Computed values

- Nb4Cu in C2/m: DFT (PBEsol) density of states N(E) averaged over approximately EF ± 0.2 eV 0.976 states/eV per atom, Hill-averaged shear modulus GH 48.11 GPa, Hill-averaged Young's modulus 132.0 GPa, VRH Poisson's ratio 0.372, polycrystalline longitudinal sound velocity 5.187 km/s, transverse sound velocity vt of the polycrystalline aggregate 2.341 km/s
- Al₅V in No. 182: DFT (PBEsol) (remark: without LO-TO splitting) maximum zone-center phonon frequency (no LO-TO splitting) 414 cm-1
- GaN, +3% biaxial strain in the (10-10) plane, other dimensions held: DFT (r2SCAN) (remark: without LO-TO splitting) maximum zone-center phonon frequency (no LO-TO splitting) 639 cm-1 [observed: unstrained GaN (P63mc): highest zone-centre phonon 692 cm⁻¹ (300 K, inelastic x-ray scattering)]
- double perovskite NbScBa₂O₆: hybrid DFT (HSE06) mean atomic volume 13.9 Å^3/atom